First-principles data

r2SCAN meta-GGA gives Zn8Ag3Mg3 (#221) (spin polarisation off) an atomic volume of 18.1 Å³/atom.
r²SCAN+U gives natrochalcite-type Ni2NaH3S2O10 an atomic volume of 9.8 Å³/atom.
r2SCAN meta-GGA gives LiMg3Zn (Cmcm) an atomic volume of 18.6 Å³/atom.
r²SCAN+U predicts that Mn6Sr12O23 (#2) has an atomic volume of 13.3 Å³/atom.
r2SCAN meta-GGA predicts that Sn2CuCoZr2 (#156) has an atomic volume of 18.7 Å³/atom.
r2SCAN meta-GGA gives RuAg2F6 (#12) an atomic volume of 14.7 Å³/atom.
r2SCAN meta-GGA predicts that In4PtSr (#63) has an atomic volume of 24.6 Å³/atom.
r2SCAN meta-GGA gives Sc5SiS4 (I4/m) an atomic volume of 18.3 Å³/atom.
r2SCAN meta-GGA predicts that OsCa3LiO6 (#167) has an atomic volume of 12.1 Å³/atom. Experiment gives it a volume of 12.17 Å³/atom (290 K, diffraction).
r²SCAN+U gives MoKCs2F6 (#225) an atomic volume of 19.6 Å³/atom.
optB86b-vdW gives Ge2Te3 (#162) an atomic volume of 29.4 Å³/atom.
r2SCAN meta-GGA gives InGeSe (#166) an atomic volume of 28.2 Å³/atom.
r²SCAN+rVV10 predicts that PbCrO4 (Pnma) has an atomic volume of 14.0 Å³/atom. Experiment gives PbCrO4 (Pnma) a volume of 14.40 Å³/atom (diffraction).
r2SCAN meta-GGA predicts that OsNiTa (#194) has an atomic volume of 13.9 Å³/atom.
r2SCAN meta-GGA gives RhMn3N antiperovskite an atomic volume of 12.1 Å³/atom. In experiments on it, the volume is 12.21 Å³/atom (diffraction).
r²SCAN+rVV10 predicts that Heusler Ni2MgSb has an atomic volume of 14.1 Å³/atom. As measured, it has a volume of 13.84 Å³/atom (diffraction).